Simulation summary

With PET-MAD-S 1.6 (machine-learned potential), we obtain for B2 ZnAg a mean atomic volume of 16 Å^3/atom. Experimentally, it has a volume of 15.72 Å³/atom (diffraction).
Calculations on Ag$_{4}$CuAl$_{5}$ [P-6m2, #187] with PET-MAD-S 1.6 (machine-learned potential) yield a mean atomic volume of 16 Å^3/atom.
Calculations on AuSn$_{8}$Sb [C222, #21] (+1.5% isotropic strain within the (001) plane) with PET-OMAD-S (machine-learned potential) yield a mean atomic volume of 27 Å^3/atom.
With Stillinger-Weber (force field), we obtain for ZnCdSeTe [P3m1, #156] (+1% isotropic strain within the (11-20) plane) a mean atomic volume of 28 Å^3/atom.